Calculated properties

r²SCAN+D3(BJ) gives the point defect Al_Ga (site 2 of 4) in Ga4 In1 Sb5 (space group No. 8) (1-in-12 replacement) a theoretical largest E_g near the Fermi energy of 0.392 eV and a theoretical energy gap between occupied and unoccupied states of 0.392 eV. r²SCAN+D3(BJ) predicts that the neutral point defect N_P (site 2 of 3) in Al1 B5 N3 P3 (space group No. 8) (36 atoms per supercell) has a theoretical largest E_g near the Fermi energy of 1.176 eV and a theoretical energy gap between occupied and unoccupied states of 1.176 eV. HSEsol gives the neutral point defect In_Mn in In1 Li1 Mn2 Te4 (space group No. 121) (32 atoms per supercell) a theoretical largest E_g near the Fermi energy of 1.303 eV, a M_tot per cell of 4 Bohr magnetons and a largest atomic spin magnetic moment of 4.417 Bohr magnetons. r²SCAN gives the neutral point defect As_In in As1 Ga2 In2 P3 (space group No. 35) (32 atoms per supercell) a theoretical largest E_g near the Fermi energy of 0.401 eV and a theoretical energy gap between occupied and unoccupied states of 0.401 eV. PBE0 predicts that the neutral point defect S_i in Li3 Na1 S2 (space group No. 227) (24 atoms per supercell) has a theoretical largest E_g near the Fermi energy of 2.202 eV, a theoretical energy gap between occupied and unoccupied states of 0.000 eV, a M_tot per cell of 2 Bohr magnetons and a largest atomic spin magnetic moment of 0.406 Bohr magnetons. HSE06@PBE predicts that Sn4S7Te (space group R3m) has a theoretical largest E_g near the Fermi energy of 0.815 eV and a theoretical energy gap between occupied and unoccupied states of 0.815 eV. GGA-PBEsol predicts that the point defect Sb_Ge (site 2 of 3) in Ge3 N8 Si3 (space group No. 6) (1-in-6 replacement) has a theoretical largest E_g near the Fermi energy of 1.497 eV and a theoretical energy gap between occupied and unoccupied states of 0.000 eV. GGA-PBEsol gives GeSi7 (space group R3m) a theoretical largest E_g near the Fermi energy of 0.429 eV and a theoretical energy gap between occupied and unoccupied states of 0.429 eV. r²SCAN predicts that a neutral Zr vacancy (6-fold site) in Zr3Hf3N8 (space group Imm2) (28-atom cell) has a theoretical largest E_g near the Fermi energy of 0.585 eV and a theoretical energy gap between occupied and unoccupied states of 0.000 eV. HSE06@PBE predicts that Al1 Ga1 In1 N3 (space group No. 156) has a theoretical largest E_g near the Fermi energy of 1.605 eV and a theoretical energy gap between occupied and unoccupied states of 1.605 eV. HSE predicts that the neutral point defect Mo_S in 2H-moly disulfide (space group No. 194) (24 atoms per supercell) has a theoretical largest E_g near the Fermi energy of 1.097 eV, a theoretical energy gap between occupied and unoccupied states of 1.097 eV, a M_tot per cell of 2 Bohr magnetons and a largest atomic spin magnetic moment of 2.128 Bohr magnetons. GFN1-xTB (tight binding) gives the point defect B_Si (site 4 of 5) in Si13 Sn1 (space group No. 146) (1-in-26 replacement) a theoretical largest E_g near the Fermi energy of 0.439 eV and a theoretical energy gap between occupied and unoccupied states of 0.000 eV. HSE06@PBE gives Te substituting for Se (site 1 of 4) in WMoS2Se2 (space group P3m1) (1 in 16) a theoretical largest E_g near the Fermi energy of 1.146 eV and a theoretical energy gap between occupied and unoccupied states of 1.146 eV. Measurements on WMoS2Se2 (alloy, P63/mmc) find an optical gap of 1.74 eV (nanostructure, UV-Vis absorbance). HSEsol gives the neutral point defect Vac_O (next to 1 Sn and 1 Ti) in Ba3 O9 Sn1 Ti2 (space group No. 35) (30 atoms per supercell) a theoretical largest E_g near the Fermi energy of 2.685 eV and a theoretical energy gap between occupied and unoccupied states of 2.685 eV. MS2 predicts that the neutral point defect Vac_Ga in Al3 As1 Ga1 P3 (space group No. 25) (32 atoms per supercell) (remark: doubtful: the moment doesn't fit the electron count, so bands are partly filled on this k-mesh) has a theoretical largest E_g near the Fermi energy of 1.154 eV and a theoretical energy gap between occupied and unoccupied states of 0.000 eV. GGA-PBEsol gives the neutral point defect Vac_Zn in Cd1 S1 Se1 Zn1 (space group No. 160) (28 atoms per supercell) (remark: doubtful: the moment doesn't fit the electron count, so bands are partly filled on this k-mesh) a theoretical largest E_g near the Fermi energy of 1.143 eV and a theoretical energy gap between occupied and unoccupied states of 0.000 eV. Experimentally, Cd0.5Zn0.5S0.5Se0.5 (wurtzite, P63mc) has a band gap of 2.43 eV (film, 300 K, optical transmission).